DFT results

We ran PBE+U on KCoZn3F9 (space group Cc) and found that its maximum site-projected spin moment is 2.800 Bohr magnetons.
When CsGaO2 (space group Fd-3m) (at 15 GPa) is calculated with PET-MAD-S 1.6 (machine-learned potential), the volume is 16 Å^3/atom.
We ran GGA-PBEsol on GaAlAs2 (space group Cm) (+1.6% biaxial strain in the (100) plane) and found that its a-axis lattice constant is 14.88 Å, its lattice parameter b is 4.079 Å, its lattice constant c is 7.050 Å, its theoretical density is 4.344 g/cm^3, its mean NN distance is 2.474 Å and its shortest Al–X distance (X in the first shell) is 2.471 Å.
We ran GGA-PBE on Mn2Fe4CdPb (space group R-3m) (on the lattice of Mn2Fe4CdGe) and found that its magnetic moment is 1.5 Bohr magnetons per atom.
We ran PW91 on NbMoN2 (space group P-3m1) (-1% uniaxial strain along [0001]) and found that its calculated band-gap energy is 0.0 eV.
When kappa-Ga2O3 (space group Pna21) is calculated with GGA-PBEsol, the effective mass of electrons is 0.23 m_0. Experimentally, Ga2O3 (β, C2/m) has an electron mass of 0.28 m_e.
When WMoO6 (space group P4mm) (-1% biaxial strain in the (001) plane) is calculated with GGA-PBEsol, the volume is 14 Å^3/atom.
We ran GGA-PBEsol on Hf2Ti2C3N (space group R-3m) (+2% biaxial strain in the (0001) plane) and found that its volume is 11 Å^3/atom.
When CuAuSn8 (space group C222) is calculated with PW91, the calculated band-gap energy is 0.0 eV.
When Ge2HfTiO6 (space group Fm-3m) is calculated with TPSS, the volume is 13 Å^3/atom.
We ran r²SCAN on wurtzite AlP (space group P63mc) (-1.2% biaxial strain in the (11-20) plane) and found that its volume is 20 Å^3/atom.
We ran GGA-PBE on chalcostibite CuSbS2 and found that its volume is 21 Å^3/atom. Experimentally, CuSbS2 (Pnma) has a volume of 20.69 Å³/atom (diffraction).